DFT results

GGA-PBEsol run on Ta3MoN2 [P3m1] (remark: without LO-TO splitting) finished: highest phonon wavenumber at q = 0 (without LO–TO splitting) = 565 cm⁻¹
GGA-PBEsol run on BaTiS3 [P3m1] (remark: without LO-TO splitting) finished: highest phonon wavenumber at q = 0 (without LO–TO splitting) = 406 cm⁻¹; vs lab value: BaTiS3 (hexagonal room-temperature phase, P63cm): highest zone-centre phonon 385 cm⁻¹ (300 K, polarized Raman)
GGA-PBEsol run on VFeCoAu [Pmmm] (remark: doubtful; without LO-TO splitting) finished: highest phonon wavenumber at q = 0 (without LO–TO splitting) = 251 cm⁻¹
MACE-MPA-0 (machine-learned potential) run on SrRu2Sn2 [I4/mmm] (remark: without LO-TO splitting) finished: highest phonon wavenumber at q = 0 (without LO–TO splitting) = 216 cm⁻¹
DFT-LDA run on LaRuMnSi2 [I-4m2] (remark: doubtful; without LO-TO splitting) finished: highest phonon wavenumber at q = 0 (without LO–TO splitting) = 403 cm⁻¹
MACE-MPA-0 (machine-learned potential) run on Ti5Cr [Cmmm] (remark: without LO-TO splitting) finished: highest phonon wavenumber at q = 0 (without LO–TO splitting) = 240 cm⁻¹
PET-OMat-S (machine-learned potential) run on ScPdNS [P4/mmm] (remark: without LO-TO splitting) finished: highest phonon wavenumber at q = 0 (without LO–TO splitting) = 358 cm⁻¹
GGA-PBEsol run on Fe6CGe2 [P-62m] (remark: without LO-TO splitting) finished: highest phonon wavenumber at q = 0 (without LO–TO splitting) = 508 cm⁻¹
GGA-PBEsol run on Mg₅RhAg [P4/mmm] (remark: without LO-TO splitting) finished: highest phonon wavenumber at q = 0 (without LO–TO splitting) = 302 cm⁻¹
GGA-PBEsol run on NbAu₂Zn [Fm-3m] (remark: without LO-TO splitting) finished: highest phonon wavenumber at q = 0 (without LO–TO splitting) = 141 cm⁻¹
EAM (force field) run on CoPt₄Ni₈ [C2/m] (remark: without LO-TO splitting) finished: highest phonon wavenumber at q = 0 (without LO–TO splitting) = 275 cm⁻¹
GGA-PBEsol run on willemite-II Si₃N₄ (remark: without LO-TO splitting) finished: highest phonon wavenumber at q = 0 (without LO–TO splitting) = 921 cm⁻¹; vs lab value: Si3N4 (P63/m): highest zone-centre phonon 1047 cm⁻¹ (Raman)